{"formula": "AlGaMnTe₄", "sg": "I4̄", "xc": "r2SCAN", "volume [Å³ per atom]": 32}
{"formula": "Sr8NiSn", "sg": "P-6m2", "xc": "r2SCAN", "net moment [μB per atom]": 0.0}
{"formula": "magnesium hexafluorosilicate (MgSiF₆)", "sg": "R3̄", "xc": "GW (G₀W₀@r²SCAN)", "theoretical band gap [eV]": 13.8}
{"formula": "V₄Co₂O₁₃", "sg": "C2/m", "xc": "r²SCAN+U", "energy above competing phases [meV/atom]": 54}
{"formula": "beta-Fe₂O₅P", "xc": "r2SCAN", "volume [Å³ per atom]": 11, "observed": "volume 11.08 Å³/atom (293 K, diffraction)"}
{"formula": "SbF3", "sg": "C2/m", "xc": "r²SCAN+rVV10", "share of Sb s in the valence edge [%]": 42}
{"formula": "VMgLi₂H₆", "sg": "R3", "xc": "r2SCAN", "density [g/cm³]": 1.78, "energy above competing phases [meV/atom]": 26, "cohesive energy [eV/atom]": 2.68}
{"formula": "GaFeMn₆Si₂", "sg": "I4/m", "xc": "r2SCAN", "theoretical band gap [eV]": 0.0}
{"formula": "CaSrLi₂F₆", "sg": "R32", "xc": "HSE06", "theoretical least direct gap [eV]": 9.53, "density [g/cm³]": 3.75}
{"formula": "Pm₄S₃", "sg": "R3̄m", "case": "element: F", "xc": "r²SCAN+rVV10", "size of the change of volume for each F atom added [Å³]": 2.1}
{"formula": "Mg₂PbCl₆", "sg": "P3̄1m", "xc": "HSEsol", "energy of formation [eV per atom]": -1.8}
{"formula": "demicheleite-(Cl) (bismuth sulfochloride)", "case": "compare: mixture", "xc": "LDA against the same mixture", "energy in LDA above the mixture of its competing phases [meV per atom]": -29}